Calculated properties

ordered In₀.₆₂₅Al₀.₃₇₅P (#8), Ge dopant on a P site (GeP) (site 1 of 8), on 1 of 16 sublattice sites by HSE (remark: doubtful) → computed largest Eg near the Fermi energy 1.347 eV, net spin magnetisation per cell 0.000 μB, largest atomic spin magnetic moment 0.000 μB
CsK5H4F2 (C2/m) by HSE → K0 18 GPa
Ti3Zn2O (P4132), (001) surface, 10.1 Å film by r²SCAN → surface formation energy 2.1 J/m²
CeSiO4 (I41/amd) by GGA-PBEsol → cell volume per atom 13 Å3/atom; vs lab value: volume 12.49 Å³/atom (diffraction)
Ti2NbCN2 (I4/mmm), (001) surface, 12.8 Å film by r²SCAN → average nearest-neighbor distance ⟨dNN⟩ 2.106 Å, vertical distance between the film's topmost and bottommost nuclei 10.93 Å, separation of the closest pair of atoms 2.036 Å
ordered LaIn₀.₂Al₀.₈ (#123), Pb dopant on an Al site (PbAl) (site 2 of 2), on 1 of 16 sublattice sites by r²SCAN → electronic DOS in a window of about ±0.4 eV centered on the Fermi energy 0.493 states/eV per atom
Ga₂Co₂Y (#67) by MS-B86bl → electronic DOS in a window of about ±0.4 eV centered on the Fermi energy 0.672 states/eV per atom
Rh₃Ir (#47), (110)-oriented surface, film 6.6 angstroms in thickness by r²SCAN → average nearest-neighbor distance ⟨dNN⟩ 2.633 Å, vertical distance between the film's topmost and bottommost nuclei 4.319 Å, separation of the closest pair of atoms 2.612 Å
IrRuSc₂ (#225), (110)-oriented surface, film 4.5 angstroms in thickness by HSE (remark: doubtful: it includes the strain energy of another functional's geometry) → surface formation energy 2.2 J/m²
InPt₂U₂ (#136), (100)-oriented surface, film 11.1 angstroms in thickness by GGA-PBEsol → electronic DOS in a window of about ±0.2 eV centered on the Fermi energy 2.240 states/eV per atom, DOS spin polarization near EF 53.36 %, largest atomic spin magnetic moment 2.169 μB
PtRuCo₅Nb₅ (#44) by GGA-PBEsol (remark: doubtful: the cell and its end members may not have kept one structure) → mixing energy relative to Nb₅Ru₆Pt and Nb₅Co₆Pt in the Immm structure 13.13 meV per atom
Ge2ZrF8 (C2/m) by rev-vdW-DF2 (remark: doubtful) → me* 1.34 m0
Pd₄SrSi (#51) by HSE → electronic DOS in a window of about ±0.4 eV centered on the Fermi energy 0.251 states/eV per atom
VNbO₅ (#31) by GGA-PBEsol → K0 127 GPa
Ag₄Au₅ (#139), (100)-oriented surface, film 17.3 angstroms in thickness by r²SCAN (remark: doubtful) → electronic DOS in a window of about ±0.2 eV centered on the Fermi energy 0.317 states/eV per atom
BiCuS₂ (#166), (11-20)-oriented surface, film 8.3 angstroms in thickness by HLE16 → E_vac − E_CBM 4.1 eV
Cd₃Se₂Te (#9), (010)-oriented surface, film 11.4 angstroms in thickness by mTASK → ionization potential (IP) 5.7 eV
AgVF6 (C2/m) by HSEsol+SOC (remark: doubtful) → me* 3.65 m0
PtNi2Si3 (R3m), Bi substituting for Si (site 1 of 3), 1 in 12 by v2-sregTM → electronic DOS in a window of about ±0.4 eV centered on the Fermi energy 0.404 states/eV per atom
MgNi4P2 (R-3m) by GGA-PBEsol → computed E_gap 0.0 eV
FeCo2Ga (P4/mmm), neutral Ga vacancy, 32-atom cell by mBEEF → electronic DOS in a window of about ±0.4 eV centered on the Fermi energy 0.506 states/eV per atom, DOS spin polarization near EF -36.17 %, net spin magnetisation per cell 47.21 μB, largest atomic spin magnetic moment 2.963 μB
BiCd₂Ag₃O₆ (#12), (010)-oriented surface, film 15.2 angstroms in thickness by HSE (remark: doubtful: this k-mesh is coarse for a metal) → ionization potential (IP) 5.7 eV
YFe2CoC (P4/mmm) by HSE → computed E_gap 0.0 eV
AgF2 (I4/mcm), (101) surface, 8.6 Å film by vdW-DF-cx → WF 7.0 eV
GaInAuCa (#12), (100)-oriented surface, film 15.6 angstroms in thickness by HSE → computed E_gap 0.0 eV
Ba₄TeI₄ (#12) by MACE-MPA-0 (machine-learned potential) → formation enthalpy -1.7 eV atom⁻¹
In₃PdTi₂Zr₁₀ (#99), intermediate defect pair by PET-OMAD-S (machine-learned potential) → pair interaction energy (negative = attractive) -0.342 eV
Fe₃O₄ (#38), Zr dopant on a Fe site (ZrFe) (site 1 of 2), on 1 of 18 sublattice sites by r²SCAN (remark: doubtful) → energy of substitution -5.9 eV
ScCsS₂ (#160), (11-20)-oriented surface, film 5.7 angstroms in thickness by HISS → computed lowest direct band-gap energy E_dir 3.248 eV
AuPd₂Y₂ (#127) by PET-OMAD-S (machine-learned potential) → formation enthalpy -0.9 eV atom⁻¹
AgAu₂Y₃Cd₂Mg (#38) by MACE-MPA-0 (machine-learned potential) → cell volume per atom 23 Å3/atom
Ag₃SeF₂ (#71), neutral Se vacancy defect (VSe), 30-atom supercell by GGA-PBEsol → mean outward NN displacement Δr around the defect -0.548 Å, maximum atomic displacement in the host lattice 0.600 Å